Computed values

tetragonal Mg2Ir2Al (No. 139) by DFT-r2SCAN => density 9.93 g/cm³, energy above competing phases 19 meV/atom, cohesive energy 4.91 eV/atom, states at Fermi level 0.17 per eV per atom
rhombohedral PrAlO3 (No. 167) by DFT-PBEsol => energy to lift an f electron into the empty bands, in the Hubbard-I limit 5.6 eV
tetragonal CuAlSi2As4 (No. 111) by DFT-HSE06 => computed band gap 0.65 eV
monoclinic Ba4Sb2Te (No. 9), (110) surface plane by r2SCAN+rVV10 => surface energy 0.70 J/m²
tetragonal La4Rh2Au (No. 122) by r2SCAN+rVV10 => formation energy -0.72 eV per atom
Y2Si2O7 (C2) by r2SCAN+rVV10 => volume 12.3 Å³ per atom [experiment: Y2Si2O7 (C2/m): volume 12.92 Å³/atom (280 K, diffraction)]
tetragonal Li7AgGa8Te16 (No. 81), interstitial hydrogen (H_i) by r2SCAN, against HSE06's band edges => defect's donor level, below the conduction-band bottom 1.17 eV, defect's acceptor level, above the valence-band top 1.12 eV, defect's deepest level, from the nearer band edge 1.12 eV, formation energy of interstitial H⁺ at the valence-band top 0.79 eV
monoclinic Cs4ZnSe3 (No. 11) by DFT-r2SCAN => shear modulus 6 GPa, Young's modulus 16 GPa